DFT results

InGaS3 in #36, freestanding sheet, 2L by HSE06+D3(BJ) => calculated smallest direct gap 3.106 eV [experimental value: bulk InGaS3 (P61): band gap = 2.73 eV (imaging spectroscopic ellipsometry)]
SrTeO4 in #13 by HISS+SOC => calculated band gap 4.87 eV
ZrTi2PdSi4 in #6 by LAK (remark: doubtful: it includes the strain energy of another functional's geometry) => formation enthalpy -0.50 eV atom⁻¹
ZrAuIn in #186, (11-20) surface plane, d_slab = 9.1 Å by hybrid DFT (HSE06) (remark: doubtful: it includes the strain energy of another functional's geometry) => surface formation energy 1.64 J/m2
RaMn2Bi2 in #139 by DFT (PBEsol) => largest on-site spin moment 3.865 μB
Mg2AsSb3 in Cmc21 by hybrid DFT (HSE06) => median photon energy hν for optical transitions 3.089 eV
Al2PSb in #166 by DFT (PBEsol) => density of electronic states g(E) within roughly 0.4 eV on either side of the Fermi level 0.344 states/eV per atom
stishovite (SiO2) in P42/mnm, (100) surface, 4.2 Å film by DFT (r2SCAN) => CBM depth below vacuum 3.78 eV [experimental value: SiO2 (amorphous): electron affinity = 0.9 eV (298 K)]